HSE06+D3(BJ) run on HfSbS4 (No. 12), atomically thin sheet, 1 layer thick (remark: doubtful) finished: WF = 5.93 eV
MS-B86bl run on Fr2AgBiI6 (No. 225), point defect Ge(Bi), 1 out of 4 finished: calculated electronic gap between occupied and empty levels = 0.000 eV
DFT (r2SCAN) run on ScTi2InC (P2/m), Zr substituting for Sc, 1 in 6 finished: unit-cell parameter a = 4.263 angstrom, b-axis length = 4.263 angstrom, length of lattice vector c = 4.482 angstrom, average nearest-neighbor distance at the 2-coordinate dopant site = 2.280 angstrom, ΔV/V (per-atom volumes) = 0.274 %
hybrid DFT (HSE06) run on Mn5Fe (P-6m2) finished: incompressibility = 332 GPa
DFT (PBEsol) run on cubic perovskite potassium metatantalate, point defect Mo(Ta), 1 out of 8 finished: ΔE_sub = 3.55 eV
hybrid DFT (HSE06) run on Y2AuZn5 (P21/m), Sn substituting for Zn (6-fold site), 1 in 20 finished: density of states N(E) averaged over approximately EF ± 0.4 eV = 0.442 states/eV per atom
rSCAN run on Pb6Se5Te (P-3m1), (10-10) surface, 3.8 Å film (remark: doubtful: it includes the strain energy of another functional's geometry) finished: specific surface energy = 0.44 J m-2
DFT-LDA run on Cd3Zn4S4Se3 (R3m), neutral Se vacancy (site 1 of 3), 42-atom cell finished: calculated widest gap in the density of states around EF = 0.847 eV, calculated electronic gap between occupied and empty levels = 0.847 eV
DFT (r2SCAN) run on BaScAuS3 (No. 11) (remark: doubtful: the gap is so narrow that the bands may be inverted) finished: reciprocal of the direction-averaged inverse hole effective mass = 0.547 m₀
DFT (r2SCAN) run on PdAu4Sn (P-1) finished: calculated E_gap = 0.00 eV
TM run on mercury(II) sulfide (No. 136) finished: mean atomic volume = 27.2 Å3/atom; vs observed: HgS (F-43m): volume 25.05 Å³/atom (diffraction)
DFT (PBEsol) run on Ti4Co5Ag (P4/mmm), (110) surface, 6.3 Å film finished: density of states N(E) averaged over approximately EF ± 0.2 eV = 0.790 states/eV per atom
DFT (r2SCAN) run on CrCo7 (No. 225) finished: density of states N(E) averaged over approximately EF ± 0.4 eV = 0.907 states/eV per atom, degree of spin polarisation around EF = -8.12 %, highest spin moment of any atom = 2.314 μB
r2SCAN+SOC run on Ca3YPt4 (No. 139), point defect V(Pt)^{0}, 32-atom supercell (remark: doubtful) finished: density of states N(E) averaged over approximately EF ± 0.4 eV = 0.336 states/eV per atom
HISS run on calcium carbonate (No. 2), (001) face, t_film = 18.7 Å finished: calculated E_gap = 7.10 eV
DFT (PBEsol) run on HfGe2Si3N8 (No. 166), point defect Al(Si), 1 out of 6 finished: ΔE_sub = 0.68 eV